## α-GeSe [Pnma], sheet, 1 layer
RPBE results
ionization potential (IP): 4.63 eV
measured: GeSe (orthorhombic layered, Pnma): ionisation energy = 5.48 eV (XPS)

## SnPb3Te2Se2, sheet
SCAN results
remark: doubtful
ionization potential (IP): 4.23 eV

## Hf2N2O [C2/c, No. 15], (001) surface, film 9.6 angstroms in thickness
PBE0@PBE results
ionization potential (IP): 3.75 eV

## In2AlSb2As [Imm2], (100) surface, 6.6 Å film
GGA-PBEsol results
ionization potential (IP): 4.75 eV

## Sc2O3 [P-3m1], (0001) surface, 11.1 Å film
GGA-PBEsol results
ionization potential (IP): 7.05 eV

## lakargiite (CaZrO3), (100) surface, film 8.7 angstroms in thickness
GGA-PBE results
ionization potential (IP): 6.01 eV

## MgInAlO4 [R3m], (11-20) surface, 6.6 Å film
GGA-PBEsol results
ionization potential (IP): 5.91 eV

## alpha-GeS, 2D sheet, number of layers: 3
rev-vdW-DF2 results
ionization potential (IP): 5.09 eV
measured: GeS (orthorhombic (GeS-type, Pnma)): ionisation energy = 5.7 eV (photoemission)

## CdI2-type HfS2, 2D sheet, number of layers: 2
MS2 results
ionization potential (IP): 6.61 eV

## ScInO3 [R3c, No. 161], (11-20) surface, film 10.8 angstroms in thickness
GGA-PBEsol results
ionization potential (IP): 6.63 eV

## BiBr3 [C2/m, No. 12], 2D sheet, number of layers: 2
r2SCAN+D3(BJ) results
ionization potential (IP): 7.38 eV

## half-Heusler ScPdSb [F-43m], (110) surface, 8.9 Å film
r2SCAN meta-GGA results
ionization potential (IP): 3.87 eV

## wurtzite LiCl, (11-20) surface, film 7.9 angstroms in thickness
vdW-DF-cx results
ionization potential (IP): 7.49 eV

## Pb3S2Se [P-3m1], (11-20) surface, 8.4 Å film
GGA-PBE results
ionization potential (IP): 4.62 eV

## ordered Cd0.5Zn0.5Se [P3m1, No. 156], (11-20) surface, film 8.4 angstroms in thickness
GGA-PBEsol results
ionization potential (IP): 5.88 eV

## BaSeS3 [P21/m, No. 11], (001) surface, film 13.6 angstroms in thickness
LAK results
ionization potential (IP): 5.26 eV